DFT results

Crystal & Symmetry & System & experiment & Functional & Remark & Result \\
\hline
SnBiSbTe4 & - & free-standing 2D crystal, in-plane uniaxial ε = +3%, ⊥ shortest lattice translation, other dimensions kept constant & - & LAK & - & average electron effective mass 0.17 m0 \\
ZrMo3Fe3Sn6 & Cmm2 & on the lattice of ZrMo3Fe3Ge6 & - & AM05 & - & density of states within about 0.4 eV of the Fermi energy 0.695 states/eV per atom; spin polarisation in the vicinity of the Fermi level -24.08 %; maximum local spin moment 1.967 μ_B \\
hexagonal HfRe2 & P63/mmc & biaxial ε∥ = -0.75%, (0001) plane & - & SevenNet-l3i5 (machine-learned potential) & without LO-TO splitting & highest optical phonon frequency at Γ 279 cm^-1 \\
tetragonal Cd4CBr4 & I4/mmm & - & - & DFT-LDA & - & average volume per atom 19.8 Å^3/atom \\
monoclinic SnGe2S3 & Cm & - & - & DFT (PBE) & - & average volume per atom 24.2 Å^3/atom \\
rhombohedral AgCu7O4 & R-3m & - & - & DFT (PBEsol) & - & B0 115 GPa \\
trigonal Cu2InGaO4 & P-3m1 & biaxial ε∥ = +2%, (10-10) plane & - & HSE06 hybrid DFT & - & computed band-gap energy 1.51 eV \\
InGa5As6 & P3m1 & -2% uniaxial strain along [0001] & - & MACE-MPA-0+D3(BJ) (machine-learned potential) & without LO-TO splitting & highest optical phonon frequency at Γ 265 cm^-1 \\
trigonal GaAl2N3 & P3m1 & under +4.5% shear between [11-20] and [1-100] & GaAl2N3 (alloy, P63mc): band gap 4.87 eV (film, optical transmittance and reflectance) & HSE06@PBE & - & computed Eg^dir 4.150 eV \\
orthorhombic ZnSnO2 & Pmm2 & pressurized to 4 GPa & - & PBE0@PBE & - & computed band-gap energy 2.25 eV \\
cubic Li2PtSb & F-43m & constrained to the Li2PtGa lattice & - & DFT (PBEsol) & - & density of states within about 0.2 eV of the Fermi energy 0.252 states/eV per atom; avg. Fermi velocity vF 9.290 10⁵ m/s; unscreened plasma energy averaged over polarisation directions 6.742 eV; bulk resistivity × MFP, directional mean 10.62 10⁻¹⁶ Ω m² \\
trigonal AlInGa2O6 & P-3m1 & biaxial ε∥ = +1.5%, (10-10) plane & - & DFT (PBE) & - & average electron effective mass 0.23 m0 \\
orthorhombic Pd2Au & Cmcm & pressurized to 2 GPa & - & optB88-vdW & - & density of states within about 0.2 eV of the Fermi energy 1.228 states/eV per atom \\
trigonal LuYO3 & P3m1 & uniaxially strained by -1% along [11-20] & - & DFT (PBEsol) & - & E_strain 0.260 meV/atom; uniaxial normal stress (compression negative) -0.648 GPa \\
tetragonal CaSnHf2O6 & P4/mmm & - & - & SevenNet-l3i5 (machine-learned potential) & without LO-TO splitting & highest optical phonon frequency at Γ 764 cm^-1 \\
wurtzite CdSe & P63mc & +2.25% shear strain between [11-20] and [1-100] & unstrained CdSe (hexagonal, P63mc): band gap 1.74 eV & DFT (PBEsol) & - & computed Eg^dir 0.578 eV \\
TaMo3S8 & Imm2 & - & - & GFN1-xTB (tight binding) & doubtful: it relaxed to a cell whose proportions differ from the given one's by over 8% & average volume per atom 17.4 Å^3/atom \\
monoclinic HfSi5C6 & Pm & - & - & MACE-MPA-0 (machine-learned potential) & - & enthalpy of formation -0.10 eV/atom \\
PdNi2 & P-3m1 & +1% uniaxial strain along [0001] & - & DFT (PBEsol) & - & lattice parameter a 2.594 Å; cell parameter along the c axis 6.228 Å; density 10.24 g/cm^3; average nearest-neighbor distance ⟨dNN⟩ 2.484 Å; shortest Pd–neighbor distance in the first coordination shell 2.594 Å; maximum first-shell Pd–neighbour separation r_max 2.627 Å \\
tetragonal ordered Sc0.5In0.5N & P4/mmm & - & - & DFT (PBE) & - & lowest Γ-point phonon frequency excluding acoustic modes (imaginary reported as negative) 145.1 cm^-1 \\
rhombohedral Cd3Mn2Te5 & R-3m & under uniaxial strain of +2.25% in the [11-20] direction, other dimensions fixed & - & DFT (PBEsol) & not the ground state & density of states within about 0.2 eV of the Fermi energy 0.397 states/eV per atom; spin polarisation in the vicinity of the Fermi level 17.48 %; maximum local spin moment 4.128 μ_B; E_strain 3.262 meV/atom; uniaxial normal stress (compression negative) 1.813 GPa \\
monoclinic Co2InSb & P21 & uniaxially strained by -1.5% along [001] & - & r2SCAN meta-GGA & - & E_strain 1.421 meV/atom; uniaxial normal stress (compression negative) -1.883 GPa \\
orthorhombic Ca2HfSnO6 & Amm2 & - & - & DFT (PBE) & doubtful & directionally averaged hole effective mass (harmonic mean) 1.660 m0 \\
wurtzite CdS & - & uniaxially strained by -2.4% along [11-20] & CdS (F-43m): highest zone-centre phonon 246 cm⁻¹ (film, 4.1 nm, 100 K, in situ resonant Raman) & DFT-LDA & without LO-TO splitting & highest optical phonon frequency at Γ 310 cm^-1 \\